Within DFT (r2SCAN), NaVH₄ [P4/mmm, No. 123] is found to have a maximum local magnetic moment of 1.27 Bohr magnetons, a μ_0M of 0.00 T, an unsigned degree of spin polarisation at E_F of 0.0 % and a lowest energy among non-FM spin configurations, referenced to FM of -140 meV per magnetic atom. CrV(BO3)2 [R-3] was studied in r2SCAN+U, where its maximum local magnetic moment equals 2.50 Bohr magnetons, its μ_0M equals 0.66 T and its lowest energy among non-FM spin configurations, referenced to FM equals 7 meV per magnetic atom. Within DFT (PBE), I-Cu₂WSe₄ is found to have a theoretical minimum direct energy gap of 1.50 eV. Within DFT (r2SCAN), CsCd₃AlTe₅ [Cm, No. 8] is found to have an average volume per atom of 36.2 Å^3/atom. Within r2SCAN+rVV10, AuInTe₂ [P4₂/mbc, No. 135] is found to have a ΔH_f of -0.21 eV per atom. DyOCl [R-3m] was studied in r2SCAN+rVV10 (remark: 4f moments left out), where its magnetization M equals 0.00 μ_B/atom. In the lab, DyOCl (tetragonal PbFCl-type, P4/nmm) shows a saturation moment per atom of 3.067 μB (single crystal, in a saturating field, along a, 2 K, magnetometry). Within DFT (r2SCAN), LiTaPd₂ [C2/m, No. 12] (spin-restricted) is found to have a ρ of 11.12 g/cc, a cohesive energy of 4.77 eV per atom and a density of states at the Fermi energy of 0.431 per eV per atom. Ca2ZrTiO6 [R3] was studied in r2SCANh, where its magnetization M equals 0.00 μ_B/atom. Within DFT (r2SCAN), KSb(PO₄)₂ [R3̄m, No. 166] is found to have a magnetization M of 0.00 μ_B/atom. Within DFT (r2SCAN), Li2CdSiO4 [P-42m] is found to have an average volume per atom of 11.2 Å^3/atom. In experiments on Li2CdSiO4 (Pnma), the volume is 11.11 Å³/atom (diffraction). Within DFT (r2SCAN), B₂AsN [I4̄2d, No. 122] is found to have a ρ of 4.91 g/cc, an energy relative to the most stable decomposition products of 599 meV atom⁻¹ and a cohesive energy of 5.16 eV per atom. Ba₂SrTi₃O₉ [P6₃/mmc, No. 194] was studied in DFT (r2SCAN), where its ρ equals 5.56 g/cc and its cohesive energy equals 6.43 eV per atom.